Calculated properties

crystal	symmetry	case	functional	remark	average volume per atom [Å³ per atom]	expt.
NiBrI	R3m, #160	-	rev-vdW-DF2	-	25.5	-
SbCoO2S	Pmm2, #25	-	rev-vdW-DF2	not the ground state	14.5	-
Nb2O5	I4/mmm	-	DFT-PBE	-	19.3	Nb2O5 (C2/c): volume = 11.91 Å³/atom (diffraction)
ordered GaP0.375As0.625	R3m, #160	-	GFN1-xTB (tight binding)	-	23.4	-
ordered Sn0.25Si1.75GeC	P3m1, #156	-	DFT-PBEsol	-	15.3	-
4H-SiC	-	uniaxial strain ε = -2% along [0001]	DFT-PBEsol	-	10.2	unstrained SiC (24-layer polytype, R3m): volume = 10.37 Å³/atom (diffraction)
GeTiO3	Pm-3m, #221	-	DFT-PBEsol	-	11.3	-
AlSb	F-43m	-1.5% uniaxial strain along [001]	SevenNet-0 (machine-learned potential)	-	30.1	unstrained AlSb (F-43m): volume = 28.86 Å³/atom (diffraction)